Within PBEsol, LiZrRhGe [F-43m] is found to have a V/N of 15 Å³/atom.
Within rev-vdW-DF2, AuMg3N [Pm-3m] is found to have a V/N of 16 Å³/atom.
Within r2SCAN, Zr2ScMg [P4mm] is found to have a V/N of 23 Å³/atom.
InAuPt [Imma] was studied in PET-OMat-S (machine-learned potential), where its V/N equals 22 Å³/atom.
Within MACE-MPA-0 (machine-learned potential), Ga3CuSc2 [P3m1] is found to have a V/N of 17 Å³/atom.
Within r2SCAN, Ga3Sr3Ge2SbO14 [P321] (+3% (0001) biaxial strain) is found to have a V/N of 14 Å³/atom.
Al3RhTi2 [P3m1] was studied in PBEsol, where its V/N equals 16 Å³/atom.
Zr2TiAu [P4/mmm] (+1.6% biaxial strain in the (100) plane) was studied in HSE06, where its V/N equals 20 Å³/atom.
As measured, unstrained CdSe (P63mc) has a volume of 28.05 Å³/atom (diffraction). Within PBEsol, wurtzite CdSe [P63mc] (-0.8% biaxial strain in the (11-20) plane) is found to have a V/N of 28 Å³/atom.
FeV4 [I4/m] (pressure: 6 GPa) was studied in PBEsol, where its V/N equals 12 Å³/atom.
NbTe [P63/mmc] was studied in PET-MAD-S 1.6 (machine-learned potential), where its V/N equals 22 Å³/atom.
As measured, unstrained ZnSe (F-43m) has a volume of 22.55 Å³/atom (diffraction). ZnSe (-3% uniaxial strain parallel to [001]) was studied in r2SCAN, where its V/N equals 23 Å³/atom.
Within SevenNet-0 (machine-learned potential), Au2BaSi2 [Fmmm] is found to have a V/N of 22 Å³/atom.
When unstrained WP2 (Cmc21) is measured, the volume is 14.64 Å³/atom (diffraction). Within MS-B86bl, WP2 [Cmc21] (+1% biaxial strain in the (001) plane) is found to have a V/N of 15 Å³/atom.
Within r²SCAN+D3(BJ), TiHf2S5Se [Cm] (+4.5% uniaxial strain parallel to [100]) is found to have a V/N of 22 Å³/atom.
SnZr3O8 [P-43m] was studied in PET-OMat-S (machine-learned potential), where its V/N equals 12 Å³/atom.
CaN2Cl2 [C2/m] (+1.6% (001) biaxial strain) was studied in r²SCAN+rVV10, where its V/N equals 26 Å³/atom.
Within PBEsol, Al2Mn2SiGe [Imma] is found to have a V/N of 14 Å³/atom.
Within SevenNet-0 (machine-learned potential), Pt5W [P-62m] (+1% uniaxial strain parallel to [1-100]) is found to have a V/N of 16 Å³/atom.
Within BEEF-vdW, Sn3CdSr2 [Cm] is found to have a V/N of 32 Å³/atom.
In6TeS5 [Cm] was studied in HSE06+D3(BJ), where its V/N equals 27 Å³/atom.
Within r2SCAN, IrRbF6 [R-3m] is found to have a V/N of 16 Å³/atom.
Within HSEsol, PbGe4C [P3m1] is found to have a V/N of 20 Å³/atom.
In experiments on Al3Zr (I4/mmm), the volume is 17.26 Å³/atom (diffraction). Within HISS, L12 Al3Zr [Pm-3m] is found to have a V/N of 17 Å³/atom.
Within PET-OMAD-S+D3(BJ) (machine-learned potential), GaIn2TeSe2 [P3m1] (-1.6% uniaxial strain parallel to [11-20]) is found to have a V/N of 27 Å³/atom.
Within PBEsol, ScInN2 [P4/nmm] (-0.75% biaxial strain in the (001) plane) is found to have a V/N of 12 Å³/atom.
Ca3MgSr2Ba6 [Imm2] was studied in GAM, where its V/N equals 52 Å³/atom.
Within PBEsol, HgCdS2 [R3m] is found to have a V/N of 25 Å³/atom.
In experiments on AuSn (P63/mmc), the volume is 22.35 Å³/atom (diffraction). Within PET-MAD-S 1.6 (machine-learned potential), AuSn [Fddd] is found to have a V/N of 23 Å³/atom.
Within PBEsol, MoZrHf2C4 [Pmmm] is found to have a V/N of 12 Å³/atom.
Within r2SCAN, Al6NiCo3Ti2 [I4mm] is found to have a V/N of 13 Å³/atom.
NbRh2Hg [I4/mmm] was studied in HSE06, where its V/N equals 16 Å³/atom.